[GGA-PBEsol] Cu3Al (P21/m): volume = 12 Å3/atom
[r2SCAN+D3(BJ)] zinc-blende CdTe (F-43m, #216): volume = 35 Å3/atom; vs measured: volume = 34.01 Å³/atom (diffraction)
[MEAM (force field)] Fe3Co2Ni (P4/mmm): volume = 12 Å3/atom
[GGA-PBEsol] beta-quartz GeO2: volume = 16 Å3/atom; vs measured: GeO2 (P42/mnm): volume = 9.21 Å³/atom (diffraction)
[r²SCAN] PtAl7 (Fmmm, #69): volume = 15 Å3/atom
[GGA-PBE] γ-TeO2 (P2_12_12_1, #19): volume = 17 Å3/atom; vs measured: volume = 15.23 Å³/atom (diffraction)
[SevenNet-0+D3(BJ) (machine-learned potential)] Bi4S4ICl3 (Pm): volume = 26 Å3/atom
[Tersoff (force field)] R8 Ge: volume = 21 Å3/atom; vs measured: Ge (Fd-3m): volume = 22.64 Å³/atom (298 K, diffraction)
[MACE-MPA-0 (machine-learned potential)] In2AlGaO6 (R3, #146): volume = 11 Å3/atom
[PET-MAD-S 1.6 (machine-learned potential)] Ba2SrCdGe4Si (Cm): volume = 27 Å3/atom
[GGA-PBE] Co3ZnF8 (P2/m, #10): volume = 12 Å3/atom
[GGA-PBE] WC-type TaC: volume = 12 Å3/atom; vs measured: TaC (Fm-3m): volume = 11.04 Å³/atom (diffraction)
[GGA-PBEsol] InAl2GaO6 (R3, #146): volume = 10 Å3/atom
[PET-OMat-S (machine-learned potential)] pyrite-type PdAs2: volume = 19 Å3/atom; vs measured: volume = 17.87 Å³/atom (diffraction)
[r²SCAN] Cd3S2Se (Imm2, #44): volume = 27 Å3/atom
[GGA-PBE] Cu2PBr (R3m, #160): volume = 20 Å3/atom
[MACE-MPA-0 (machine-learned potential)] Ag2Ti3TeP6O24 (R3, #146): volume = 14 Å3/atom
[SevenNet-l3i5 (machine-learned potential)] tetragonal SrTiO3 (I4/mcm): volume = 12 Å3/atom; vs measured: volume = 11.84 Å³/atom (diffraction)
[GGA-PBEsol] RhCuAl4 (I422, #97): volume = 15 Å3/atom
[r2SCAN+rVV10] Mg6TeSeO12 (R-3, #148): volume = 11 Å3/atom
[SevenNet-0 (machine-learned potential)] CaRh2O4 (Fd-3m, #227): volume = 13 Å3/atom; vs measured: CaRh2O4 (Pnma): volume = 10.48 Å³/atom (diffraction)
[GGA-PBEsol] GaAl2As3 (P3m1): volume = 23 Å3/atom
[SevenNet-0 (machine-learned potential)] In2Al3GaN6 (P1): volume = 12 Å3/atom
[DFT-LDA] Al3InN4 (Pmmm, #47): volume = 9 Å3/atom
[GGA-PBEsol] CuSeO4 (Cmcm, #63): volume = 12 Å3/atom
[PET-MAD-S 1.6 (machine-learned potential)] TaNb3P4 (C2, #5): volume = 16 Å3/atom
[revPBE] BaSrO2 (P4/mmm, #123): volume = 20 Å3/atom
[GGA-PBEsol] Ge2Bi2S5 (Cm): volume = 24 Å3/atom
[r²SCAN] In4As3Sb (P-43m): volume = 30 Å3/atom
[MACE-MPA-0 (machine-learned potential)] Ru4GeSi (Pmn2_1, #31): volume = 14 Å3/atom
[PBE+D3(BJ)] Hf3ZrS5Se3 (Pm, #6): volume = 23 Å3/atom
[r²SCAN] RbO (Immm, #71): volume = 22 Å3/atom